r2SCAN+D3(BJ) gives a 2D sheet of Sb$_{3}$Se$_{4}$ (R$\bar{3}$m) (2-layer stack) a cleavage energy E$_{cl}$ of 0.34 J m⁻².
PBEsol predicts that neutral Vac$_\text{Ru}$ in LaRu$_{2}$SiAs (I4mm) (25-atom supercell, referenced to the pure elements) has a formation energy E$_{f}$ of 1.77 eV.
HSE06 predicts that neutral Ti$_\text{i}$ in HfTiAsP (P6$_{3}$mc) (supercell of 32 atoms) has an electronic DOS in a window of about ±0.4 eV centered on the Fermi energy of 0.260 states/eV per atom.
HSE06 gives an IrPt$_{8}$(110) slab (I4/mmm) (film 11.7 angstroms in thickness) (remark: doubtful: it includes the strain energy of another functional's geometry) a specific surface energy of 1.93 J m⁻².
r2SCAN+rVV10 gives high-pressure orthorhombic FeP$_{4}$ a volume per atom of 14.0 Å³/atom. In experiments on FeP4 (C2221), the volume is 14.13 Å³/atom (diffraction).
MACE-MPA-0+D3(BJ) (machine-learned potential) gives K$_{2}$PtI$_{2}$Br$_{2}$ (Cmmm) a B$_{0}$ of 11 GPa.
LDA gives neutral As$_\text{Al}$ (next to 2 As and 2 Sb) in InAl$_{3}$As$_{2}$Sb$_{2}$ (P$\bar{4}$m2) (supercell of 32 atoms) a theoretical HOMO-LUMO gap of 0.030 eV.
HSE06 gives neutral Vac$_\text{Cd}$ (site 3 of 3) in CsLiCd$_{3}$O$_{4}$ (Cm) (supercell of 27 atoms) a theoretical maximum bandgap in the neighbourhood of the Fermi energy of 1.363 eV, a theoretical HOMO-LUMO gap of 0.185 eV, a total magnetic moment per cell of 2 Bohr magnetons and a maximum atom-resolved spin moment of 0.323 Bohr magnetons.
r2SCAN+D3(BJ) gives WSSe (Pm) a harmonic mean of the directional hole effective masses of 0.747 mₑ.
HSE06 gives chalcostibite CuSbS2 (Pnma) a theoretical maximum bandgap in the neighbourhood of the Fermi energy of 1.575 eV and a theoretical HOMO-LUMO gap of 1.575 eV. In the lab, it shows a band gap of 1.5 eV.
r2SCAN predicts that Re$_\text{Ga}$ in α-Ga$_{2}$O$_{3}$ (1 in every 16 substituted) has a unit cell dimension a of 5.015 Å, a length of lattice vector c of 13.50 Å, a doped-site bond distance d$_{avg}$, averaged over the 6 nearest neighbours of 2.067 Å and an atomic volume change ΔΩ/Ω$_{0}$ of 1.666 %.
r2SCAN gives an AlB$_{5}$N$_{6}$(100) slab (C2) (film 7.9 angstroms in thickness) a specific surface energy of 2.27 J m⁻².
vdW-DF-C09 gives Cl$_\text{Ge}$ in pyrite-type GeN$_{2}$ (1 in every 8 substituted) (remark: doubtful: it includes the strain energy of another functional's geometry) a substitutional energy of 6.34 eV.
rVV10 predicts that neutral Vac$_\text{Mo}$ (site 2 of 2) in WMoS$_{3}$Se (Imm2) (supercell of 24 atoms) has a total magnetic moment per cell of 1.969 Bohr magnetons and a maximum atom-resolved spin moment of 0.237 Bohr magnetons.
r2SCAN+D3(BJ) predicts that Mg$_{2}$PbS$_{3}$ (P$\bar{3}$m1) has a harmonic mean of the directional hole effective masses of 0.427 mₑ.
r2SCAN predicts that Ca$_\text{Sr}$ in Sr$_{2}$MgGa$_{3}$Al$_{4}$ (C222) (1 in every 6 substituted) has a substitutional energy of 0.19 eV.